First-principles data

tetragonal perovskite lead titanate, +1.5% uniaxial deformation along [110] / MACE-MPA-0 (machine-learned potential) / volume 14.5 Å³/atom; vs experimental value: unstrained PbTiO3 (P4mm): volume = 12.63 Å³/atom (diffraction)
A15 trivanadium silicide / MACE-MPA-0 (machine-learned potential) / volume 12.7 Å³/atom; vs experimental value: volume = 13.24 Å³/atom (diffraction)
CuCdMnF6 (P-31c) / PBE+U / volume 13.8 Å³/atom
Ga₄Al₄P₇As (P3m1), -0.5% uniaxial deformation along [0001] / DFT-PBEsol / volume 20.5 Å³/atom
spinel MgGa2O4 (Fd-3m), -3% biaxial strain in the (001) plane, other dimensions held / DFT-PBEsol / mean electron effective mass 0.30 m_e
WMoO₆ (P4/mmm), at 12 GPa / DFT-PBEsol / calculated band gap 0.00 eV
wurtzite ZnO (P63mc), +1.5% shear strain between [11-20] and [0001] / HSE06@PBE / calculated smallest direct gap 2.651 eV; vs experimental value: unstrained ZnO (P63mc): band gap = 3.2 eV (300 K)
Y₂Ni₃PCl (R3m) / DFT-PBE / formation energy -0.62 eV/atom
VWCN (Pmm2), on the lattice of TaWCN / DFT (LDA) / density of states within about 0.2 eV of the Fermi level 0.168 states/eV per atom / mean Fermi velocity 2.843 10⁵ m/s
CoZnO2 (P-6m2) / DFT (LDA) / net magnetic moment 0.72 μB/atom
stannite-type CZTSe / DFT-r2SCAN / formation energy -0.47 eV/atom; vs experimental value: Cu2ZnSnSe4 (I-4): formation enthalpy = -391.91 kJ/mol (298 K, calorimetry from elements)
WC-type NbN (P-6m2), +2% biaxial strain in the (0001) plane, other dimensions held / DFT-PBE / density of states within about 0.2 eV of the Fermi level 0.125 states/eV per atom / energy relative to the unstrained cell 19.23 meV/atom / mean in-plane stress, positive in tension 14.12 GPa